| crystal | space group | case | method | remark | result | experiment |
|---|---|---|---|---|---|---|
| TiCu2Al | P6_3/mmc, hexagonal | - | optPBE-vdW | doubtful: it includes the strain energy of another functional's geometry | formation energy from the elements -0.2 eV per atom | - |
| Ge2Mg2S3Te | Cm, monoclinic | - | WC | - | formation energy from the elements -0.8 eV per atom | - |
| CsRb3Hg4 | P1, triclinic | - | r²SCAN | - | formation energy from the elements -0.3 eV per atom | - |
| Ca3PCl3 | Pm-3m, cubic | - | HSE06 | - | theoretical density 2.308 g/cc; mean nearest-neighbour (NN) spacing 2.851 angstrom; unit-cell parameter a 5.701 angstrom; Cl–neighbour distance averaged over the 4 closest atoms 2.851 angstrom | a = 5.683 Å (diffraction) |
| TaAl | I4_1/amd, tetragonal | (0 0 1) surface plane, 10.7 Å thick layer | optB88-vdW | doubtful: it includes the strain energy of another functional's geometry | surface energy per unit area 1.9 J/m^2 | - |
| In3BiTe4 | I4/mmm, tetragonal | neutral indium vacancy (site 2 of 2), supercell size: 32 atoms, reference: pure elements | r²SCAN | - | E_f 0.3 eV | - |
| Cd5HgS6 | P2, monoclinic | - | LDA | - | theoretical largest energy gap near the Fermi level 0.549 eV; theoretical energy gap between occupied and unoccupied states 0.549 eV | - |
| In3Ga2Te5 | C2/m, monoclinic | - | MACE-MPA-0 (machine-learned potential) | without LO-TO splitting | ω_max(Γ) 109 1/cm | - |
| BN | F-43m | neutral F interstitial, 54-atom cell | PBEsol | - | M_tot per cell 1 Bohr magnetons; largest single-site spin moment (m_max) 0.502 Bohr magnetons | - |
| Pt4In | - | (100) film, about 9 Å thick ({310} on the underlying cubic axes), with Ni for the outermost Pt | TM | - | magnetic moment per atom 0.2 Bohr magnetons per atom | - |
| Sr2IrGa2 | C2/m, monoclinic | - | r²SCAN | - | density of electronic states g(E) within roughly 0.2 eV on either side of the Fermi level 0.605 states/eV per atom; Voigt–Reuss–Hill shear modulus 17.42 GPa; Young's modulus (Voigt–Reuss–Hill average) 46.47 GPa; Poisson's ratio (Voigt–Reuss–Hill average) 0.334; isotropic aggregate VP 3.262 km s⁻¹; isotropic aggregate VS 1.629 km s⁻¹ | - |
| HfTi2Al2 | P4/mbm | - | MACE-MPA-0 (machine-learned potential) | - | bulk modulus 141 GPa | - |
| Sc2PbZrO6 | R3, rhombohedral | neutral zirconium vacancy, 70 atoms per supercell | PBEsol | doubtful | theoretical largest energy gap near the Fermi level 2.100 eV | - |
| Zr2NiIr3 | R-3m, rhombohedral | - | r²SCAN | - | density of electronic states g(E) within roughly 0.4 eV on either side of the Fermi level 0.927 states/eV per atom | - |
| Ta3NbW2Ru2 | Pmm2, orthorhombic | neutral antisite tantalum on the ruthenium sublattice, supercell size: 32 atoms, reference: pure elements | PBEsol | - | E_f 0.6 eV | - |
| MgNiIn5 | P4/mmm | neutral Mg vacancy, 28-atom cell | r²SCAN | - | mean outward displacement of first-shell atoms from the defect site -0.046 angstrom; largest displacement of a host atom 0.068 angstrom | - |